Crystal; Space group; Case; Method; Remark; Result; measured
rock-salt cadmium sulfide; Fm-3m, No. 225; In dopant on a Cd site (In_Cd), substituted fraction x = 1/16; PBE; -; theoretical gap between filled and empty levels 0.000 eV; -
In2ScY3N6; Pmmm, No. 47; neutral N interstitial (N_i), 24 atoms per supercell; r2SCAN; -; largest shift of a host atom 0.641 Å; -
GaIn3Se3S; Pm, No. 6; -; r2SCAN+rVV10; -; theoretical band gap 0.94 eV; -
ZnAl2O4 (zinc aluminate); I41/amd, No. 141; In dopant on a Zn site (In_Zn), substituted fraction x = 1/4; PW91; doubtful; "net spin moment of the cell 0.204 μB; largest spin moment on one atom 0.069 μB"; -
GaInPSb; R3m, No. 160; -; r2SCAN+SOC; -; density of states within about 0.4 eV of the Fermi level 0.119 states/eV per atom; -
CdZnSSe; P3m1; (11-20) surface, 8.2 Å film; r2SCAN; -; theoretical band gap 2.25 eV; Cd0.5Zn0.5S0.5Se0.5 (wurtzite, P63mc): band gap = 2.43 eV (film, 300 K, optical transmission)
Rh4CuCoO8; F-43m, No. 216; -; PBEsol; -; energy of formation -0.74 eV/atom; -
ZrSnSe4; P2/m; -; LDA; -; density of states within about 0.2 eV of the Fermi level 0.260 states/eV per atom; -
Ga2InScSe6; P-3m1, No. 164; -; PBE; -; density of states within about 0.4 eV of the Fermi level 0.342 states/eV per atom; -
SnZrMg4O8; P2/m, No. 10; Bi dopant on a Mg site (Bi_Mg) (site 2 of 2), 25% Bi doping; r2SCAN; -; "lattice constant a 5.475 Å; lattice constant b 3.117 Å; lattice constant c 10.40 Å; mean distance from the doped site to its 6 nearest neighbours 2.688 Å; change in volume per atom 12.12 %"; -
Zn4MnSe5; R3m, No. 160; (11-20) facet, 6.1 Å thick film; AM05; -; net moment 0.50 μB/atom; -
Hg6Si2O7; -; sheet; PBE; -; ionization energy 5.65 eV; -
wurtzite ZnSe; P63mc; -; PBEsol; -; "lattice constant a 3.974 Å; lattice constant c 6.530 Å; density 5.368 g/cm³; mean distance to the nearest neighbour 2.438 Å; shortest distance between two atoms 2.438 Å"; a = 3.98, c = 6.53 Å (wurtzite), density = 5.26 g/cm³ (wurtzite, 300 K)
Mo3TlTe3; P63/m; (0001) surface, 4.6 Å film; PET-OMat-S (machine-learned potential); -; surface energy 0.72 J/m2; -
Sn2Si6C7Ge; P3m1, No. 156; -; PBE+D3(BJ); -; density of states within about 0.4 eV of the Fermi level 0.114 states/eV per atom; -
MgLi2; Cmcm, No. 63; neutral Li on the Mg site (Li_Mg), 36 atoms per supercell; PBE+D3(BJ); -; density of states within about 0.4 eV of the Fermi level 0.489 states/eV per atom; -
P2S3 (diphosphorus trisulfide); C2/m, No. 12; -; optB86b-vdW; doubtful: it includes the strain energy of another functional's geometry; energy of formation -0.15 eV/atom; P2S3 (phase not stated): formation enthalpy = -80 kJ/mol
GeBi2Se4; R3m, No. 160; -; rev-vdW-DF2; -; mean electron mass 0.31 m_e; -
CdAg2; Immm, No. 71; (010) facet, 8.3 Å thick film; optB88-vdW; -; surface energy 1.10 J/m2; -
Ga3PAs2; P63mc, No. 186; -; PBEsol; -; "lattice constant a 3.936 Å; lattice constant c 19.47 Å; density 4.958 g/cm³; mean distance to the nearest neighbour 2.401 Å; shortest distance between two atoms 2.366 Å"; -
rock-salt ZrN; Fm-3m; (001) surface, 18.2 Å film; r2SCAN; -; surface energy 1.55 J/m2; -
TiSiC2; P3m1, No. 156; In dopant on a Si site (In_Si) (site 2 of 3), substituted fraction x = 1/9; LAK; doubtful: the moment doesn't fit the electron count, so bands are partly filled on this k-mesh; "net spin moment of the cell 0.746 μB; largest spin moment on one atom 0.115 μB"; -
Ga4P2SbAs; I-4, No. 82; neutral Ga on the As site (Ga_As), 40-atom simulation cell, with respect to the elemental phases; PBE+D3(BJ); doubtful: it includes the strain energy of another functional's geometry; defect formation energy 1.87 eV; -
Bi2Sb2SeTe5; C2/m, No. 12; 2D slab, number of layers: 1; r2SCAN+rVV10; doubtful: it includes the strain energy of another functional's geometry; energy of formation -0.17 eV/atom; -